Calculations on Zr₅ThN₅ (space group C2/m, No. 12) with DFT (r2SCAN) yield an elongation of the equilibrium morphology of 1.02, a flatness of the equilibrium crystal habit of 1.037, a proportion of the equilibrium particle surface occupied by the dominant facet type of 33 %, a mean surface energy of the equilibrium morphology of 1.46 J/m², a 5 nm particle formation energy of -1.475 eV per atom and a Wadell sphericity of the Wulff polyhedron of 0.83.
Calculations on Tb₅SiTe₄ (space group I4/m, No. 87) with r2SCAN+rVV10 yield an average volume per atom of 28.3 Å³/atom.
With r2SCAN+rVV10, we obtain for Bi₂SnCs₂ (space group C2/m, No. 12) an average volume per atom of 42.8 Å³/atom.
With DFT (r2SCAN), we obtain for Fe₂Sr₃O₅ (space group Immm, No. 71) a mass density of 5.22 g cm⁻³, an energy relative to the most stable decomposition products of 50 meV per atom and an E_coh per atom of 5.29 eV per atom.
Calculations on Cd₂TeO₅ (space group C2/c, No. 15) with DFT (r2SCAN) yield an average volume per atom of 12.8 Å³/atom.
With DFT (r2SCAN), we obtain for orthorhombic gadolinium molybdate (remark: the magnetic order is undecided) a max. atomic moment of 6.86 Bohr magnetons, a volume magnetization μ_0M of 0.00 T and an energy of the lowest non-ferromagnetic order relative to the ferromagnetic state of 0.0 meV per magnetic atom.
Calculations on Zr₃Mg₅ (space group P4/mmm, No. 123) with DFT (r2SCAN) yield a modulus of rigidity (G) of 34 GPa and an E of 85 GPa.
With DFT (r2SCAN), we obtain for the (111) surface plane of GaZn₂Zr (space group P4/mmm, No. 123) an adsorption energy of the undissociated H₂O molecule with the r²SCAN meta-GGA of -0.73 eV.
With DFT (r2SCAN), we obtain for calcium orthovanadate (space group C2/c, No. 15) a hole self-trapping energy of 0.674 eV and a hole polaron level depth (ε_pol − E_VBM) of 1.90 eV.
Calculations on NbNi6Te2 (space group I-4m2) with DFT (r2SCAN) yield a mass density of 8.25 g cm⁻³, an energy relative to the most stable decomposition products of 131 meV per atom, an E_coh per atom of 4.42 eV per atom and a total density of states (TDOS) at E_F of 0.52 per eV per atom.
Calculations on Cd₅Bi₃O₁₂ (space group P6̄2m, No. 189) with DFT (r2SCAN) yield a mass density of 8.54 g cm⁻³, an energy relative to the most stable decomposition products of 49 meV per atom, an E_coh per atom of 3.41 eV per atom and a total density of states (TDOS) at E_F of 0.10 per eV per atom.
Calculations on IrAg₂O₄ (space group C2/m, No. 12) with DFT (r2SCAN) yield a modulus of rigidity (G) of 39 GPa and an E of 105 GPa.
Calculations on Be₂IrCo (space group Fm3̄m, No. 225) with DFT (r2SCAN) yield a magnetic moment per atom of 0.00 Bohr magnetons per atom.
Calculations on interstitial nitrogen (Nᵢ) in SnZnCu₂Se₂S₂ (space group Fmm2, No. 42) with the study of a defect (r2SCAN, against HSE06's band edges) yield a defect formation energy (DFE) with E_F at the center of the band gap, under defect-favoring growth conditions of 3.79 eV and a ΔE_f of the interstitial (E_F at mid-gap, μ of the pure element) of 2.76 eV.
With r2SCAN+rVV10, we obtain for tin(IV) bromide (space group P2₁/c, No. 14) an enthalpy of formation of -0.74 eV per atom. In the lab, it shows a formation enthalpy of -377.4 kJ/mol (298 K).
With r2SCAN+rVV10, we obtain for the (010) surface of LaIn3I6 (space group P21/c) (remark: perhaps lowered by a distortion) a γ_surf of 0.25 J/m².
With r2SCAN, against HSE06's band edges, we obtain for interstitial carbon (Cᵢ) in Ga₄Sr₃O₉ (space group P1̄, No. 2) a donor ionisation energy (E_C − E_D) of 1.32 eV, an acceptor charge transition level referenced to the VBM of 3.61 eV and a distance of the deepest charge transition level from the closer band edge of 1.75 eV.
With DFT (r2SCAN), we obtain for PtPdMo₃N (space group P2₁3, No. 198) an average volume per atom of 13.3 Å³/atom.
Calculations on Pb₄SeS₃ (space group R3̄m, No. 166) with hybrid DFT (HSE06) yield a theoretical E_g (direct) of 0.78 eV and a theoretical energy gap including spin-orbit interaction of 0.26 eV.
With DFT (r2SCAN), we obtain for Nd₄LiSe₅ (space group I4/m, No. 87) a bulk modulus B of 66 GPa.
Calculations on a neutral O vacancy in GeSiO4 (space group I-4) (O-rich) with hybrid DFT (HSE06) yield a defect formation enthalpy ΔH_f of 4.04 eV.
With DFT (r2SCAN), we obtain for the (211) surface plane of cadmium polonide (space group F4̄3m, No. 216) a γ_surf of 0.30 J/m².
Calculations on Mg₂Y₁₃ (space group C2/m, No. 12) with DFT (r2SCAN) yield a magnetic moment per atom of 0.00 Bohr magnetons per atom.
Calculations on the (130) surface plane of ZnSrBaP₂ (space group Cmc2₁, No. 36) with r2SCAN+rVV10 yield a semi-local DFT electron affinity (EA) of 1.85 eV and a depth of the valence band maximum below the vacuum level in semilocal DFT of 2.75 eV.
With G0W0@r2SCAN (with r2SCAN's spin-orbit coupling added), we obtain for half-Heusler lithium zinc phosphide a smallest direct bandgap in single-shot GW (G₀W₀) with spin–orbit effects of 2.63 eV and a theoretical ΔE_g (direct minus fundamental, SOC-corrected G0W0) of 0.56 eV.
Calculations on γ-CsPbI3 (space group Pnma) with DFT (r2SCAN) yield an average volume per atom of 46.6 Å³/atom. Experiment gives it a volume of 44.51 Å³/atom (295 K, diffraction).
Calculations on PdAl (space group R-3) with DFT (r2SCAN) yield a bulk modulus B of 166 GPa.
Calculations on Bi₇Pd₂Ba₃ (space group Cmmm, No. 65) with r2SCAN+rVV10 yield a modulus of rigidity (G) of 13 GPa and an E of 36 GPa.
Calculations on o-zirconium(IV) nitride with evGW0 from r2SCAN yield a minimum direct band gap (evGW0) of 2.01 eV. Measurements on Zr3N4 (cubic (c-Zr3N4), I-43d) find a band gap of 1.6 eV.
With the RPA on formation and cohesion (on r2SCAN's orbitals), we obtain for iron diboride (space group Pnma, No. 62) a compound formation energy from RPA total energies of -0.18 eV per atom and a cohesive energy in the random-phase approximation of 5.31 eV per atom.
With RPBE, we obtain for the (0001) surface plane of L1₁-ordered CuPt an O adsorption energy (RPBE) of 0.77 eV.
With hybrid DFT (HSE06), we obtain for SrCeN2 (space group R-3m) a theoretical E_g (direct) of 2.12 eV and a theoretical energy gap including spin-orbit interaction of 2.04 eV.